First-principles data

Calculations on Ti2Sc2O7 (C2/m, no. 12) (+1.5% (010) biaxial strain) with GLLB-SC (remark: doubtful) yield a me* of 4.49 m₀.
With PBEsol, we obtain for CuInOTe (Pmm2, no. 25) a cell volume per atom of 20.4 Å³/atom.
Calculations on ordered Sn0.5Si0.5O2 (Pmmm, no. 47) (under 10 GPa pressure) with PBE yield a hole effective mass (harmonic mean over directions) of 1.617 m₀.
Calculations on ordered Ga0.75Al0.25Sb (Cm, no. 8) with HSE06@PBE yield a theoretical lowest direct bandgap of 0.859 eV.
With HSE06@PBE, we obtain for a two-dimensional crystal of Sn3HfS8 an EA of 5.53 eV.
Calculations on ordered Ga0.5Al0.5N (P3m1, no. 156) with PET-OMat-S (machine-learned potential) yield a polycrystalline transverse sound velocity of 5.038 km/s and a Debye characteristic temperature from elastic data of 743.0 K.
Calculations on aluminium tantalate (Cmmm, no. 65) (under 6 GPa pressure) with PET-OMAD-S (machine-learned potential) yield a minimum optical phonon frequency ω_min at the Γ point (imaginary modes negative) of 104.8 cm^-1.
Calculations on ordered GeS0.25Se0.25Te0.5 (C2/m, no. 12) with SevenNet-0 (machine-learned potential) yield a formation energy per atom of -0.13 eV atom⁻¹.
With r2SCAN+rVV10, we obtain for rocksalt germanium monoselenide a cell volume per atom of 21.9 Å³/atom. In experiments on GeSe (Pnma), the volume is 22.91 Å³/atom (diffraction).
Calculations on Al3P2As (P3m1, no. 156) (+1.6% (0001) biaxial strain) with LDA yield a hole effective mass (harmonic mean over directions) of 0.300 m₀, a strain energy Es of 5.967 meV/atom and an average in-plane stress (tensile positive) of 2.814 GPa.
With PET-OMat-S (machine-learned potential), we obtain for LiLaCdAs2 (Pmmm) (remark: without LO-TO splitting) a highest-frequency Γ mode without LO–TO splitting of 327 cm^-1.
With PBE, we obtain for In3Co8V12C6 (Fm-3m, no. 225) a total magnetic moment per atom of 0.00 μ_B/atom.
Calculations on AlYN2 (P3m1, no. 156) with PET-OMat-S+D3(BJ) (machine-learned potential) yield a c44 of 17.21 GPa, a VRH Poisson's ratio of 0.393, an aggregate compressional wave velocity VP of 6.226 km/s, a polycrystalline transverse sound velocity of 2.619 km/s and a Debye characteristic temperature from elastic data of 364.6 K.
With SevenNet-l3i5 (machine-learned potential), we obtain for indium orthoniobate (Cmmm, no. 65) a formation energy per atom of -2.11 eV atom⁻¹.
Calculations on ordered NiHf0.5Ti0.5O3 (R3, no. 146) (+1.6% (0001) biaxial strain) with r2SCAN yield a cell volume per atom of 10.8 Å³/atom.
Calculations on hafnium germanate (P-4m2, no. 115) with SevenNet-0 (machine-learned potential) yield a minimum optical phonon frequency ω_min at the Γ point (imaginary modes negative) of -127.9 cm^-1.
Calculations on W3Ti3Sb2 (R32, no. 155) with r2SCAN yield a N(E) within ~0.2 eV of EF of 0.426 states/eV per atom.
With PBE, we obtain for HfSiC2 (P6_3mc, no. 186) a formation energy per atom of -0.06 eV atom⁻¹.
Calculations on SnGe3 (P63mc) with PBE yield a minimum optical phonon frequency ω_min at the Γ point (imaginary modes negative) of 37.58 cm^-1.
With PBE, we obtain for tin(IV) selenide (P4_2/mnm, no. 136) a cell volume per atom of 29.6 Å³/atom. Experimentally, SnSe2 (P-3m1) has a volume of 25.73 Å³/atom (diffraction).
Calculations on InY2N3 (Immm, no. 71) with PBE yield a cell volume per atom of 14.2 Å³/atom.
Calculations on CuAu-ordered copper indium disulfide (-2% uniaxial strain parallel to [100]) with PBE yield a strain energy Es of 1.897 meV/atom and a uniaxial stress σ (positive in tension) of -1.462 GPa.
Calculations on PbCaSn2O6 (P4/mmm) with LDA yield a c33 of 335.2 GPa, a c44 of 73.71 GPa, a VRH Poisson's ratio of 0.281, an aggregate compressional wave velocity VP of 6.302 km/s, a polycrystalline transverse sound velocity of 3.477 km/s and a Debye characteristic temperature from elastic data of 492.3 K.
With PBE, we obtain for Ta4WTi2C7 (Cm) (-0.8% biaxial strain in the (001) plane) (remark: doubtful: the average over energy may be far from the value at the Fermi level itself, and can even change the other way) a N(E) within ~0.4 eV of EF of 0.322 states/eV per atom.
With HSE03, we obtain for alpha-quartz silicon dioxide (P3_221, no. 154) (-1.5% (11-20) biaxial strain) a theoretical lowest direct bandgap of 7.780 eV. Measurements on unstrained SiO2 (P42/mnm) find an optical gap of 8.75 eV (single crystal, 290 K, optical absorption threshold).
With PBE, we obtain for a two-dimensional crystal of PbCr2GeI2 (strained +1% along both in-plane axes) (remark: doubtful) a work function of 4.54 eV.
With PBEsol, we obtain for TaTiS4 (Cmmm, no. 65) a formation energy per atom of -1.10 eV atom⁻¹.
With PBE, we obtain for YAl3O6 (R3) (-3.6% uniaxial strain along [0001]) a theoretical lowest direct bandgap of 4.956 eV.
With PBEsol, we obtain for HfNiPb (F-43m) (remark: without LO-TO splitting) a highest-frequency Γ mode without LO–TO splitting of 218 cm^-1.
Calculations on Zr2Cu (I4/mmm, no. 139) with PBE yield a N(E) within ~0.2 eV of EF of 0.610 states/eV per atom and an avg. Fermi velocity vF of 3.998 10⁵ m/s.
With PBEsol, we obtain for TiNi4GeO8 (F-43m, no. 216) (+1.5% (111) biaxial strain) a cell volume per atom of 10.1 Å³/atom.
Calculations on Hf2CSi (R-3m) with optB88-vdW yield a cell volume per atom of 15.6 Å³/atom.